[r²SCAN+rVV10] AlSiTe3 (P-31m, #162): formation energy per atom = -0.33 eV/atom
[DFT (r2SCAN)] ramsdellite MnO2 (Pnma, #62): rigidity modulus = 87 GPa, E-modulus = 219 GPa
[DFT (r2SCAN)] CrB2 (R-3m, #166): incompressibility = 281 GPa [experiment: CrB2 (P6/mmm): bulk modulus 228 GPa]
[hybrid DFT (HSE06)] Ba3As2O6 (P-1, #2): calculated min. direct gap = 4.62 eV
[DFT (r2SCAN)] ScIrO4 (P2/c, #13): density = 7.35 g/cc, formation energy with respect to competing phases = 74 meV per atom, cohesive energy = 5.76 eV/atom, density of states at the Fermi energy = 0.21 per eV per atom
[r²SCAN+DMFT at 600 K with a fixed double counting, paramagnetic] Co2CuGe2 (Pmma): DMFT bandgap Eg in the PM phase = 0.0 eV, ratio of the DMFT effective mass to the band mass = 1.37, coefficient of the T-linear electronic heat capacity per formula unit in DMFT = 10.6 mJ/(mol K²), maximum root-mean-square z component of the instantaneous local moment in DMFT = 1.37 Bohr magnetons, largest screened local moment along one axis from paramagnetic DMFT = 0.21 Bohr magnetons
[DFT (r2SCAN)] (110)-oriented Na2Bi4O7 surface (C2/c, #15): surface energy γ = 0.24 J/m^2
[DFT (r2SCAN)] MgNi2O4 (I41/amd, #141): formation energy per atom = -1.61 eV/atom
[DFT (r2SCAN)] Mn2Ga3 (I4/mmm, #139): highest magnetic moment on any atom = 3.29 Bohr magnetons, μ_0M_s = 0.00 T, magnitude of the spin polarization at the Fermi level = 0.00 %, E(lowest non-FM order) − E(FM) = -35 meV per magnetic atom
[DFT (r2SCAN)] Ag4Sb2O5 (Pnna, #52): density = 6.95 g/cc, formation energy with respect to competing phases = 183 meV per atom, cohesive energy = 3.55 eV/atom
[DFT (r2SCAN)] anti-Ruddlesden-Popper Ca4Sb2O (I4/mmm): formation energy per atom = -1.86 eV/atom
[DFT (r2SCAN)] Y5AlSe4 (I4/m), (001) surface: surface energy γ = 0.64 J/m^2
[a photovoltaic cell's simulation (drift-diffusion from r²SCAN and HSE06, with an input set by hand)] Mg2SnGeP4 (I-4, #82), light: 520, lifetime: 1, gap: HSE06, bands: semilocal, shift: -0.21 (remark: with an input set by hand): PCE under a 520 nm laser = 52.5 %, Voc (520 nm laser) = 1.52 V, short-circuit responsivity under a 520 nm laser = 411 mA/W, PV cell fill factor under monochromatic laser light at 520 nm = 84 %
[r²SCAN+U+rVV10] BaCuB2O5 (C2, #5): calculated VBM–CBM gap = 2.23 eV
[DFT (r2SCAN)] LuMn2Ge2 (I4/mmm, #139): total magnetic moment per atom = 0.00 μB per atom
[DFT (r2SCAN)] (10-13)-oriented CeAlSi2 surface (P-3m1, #164): surface energy γ = 0.93 J/m^2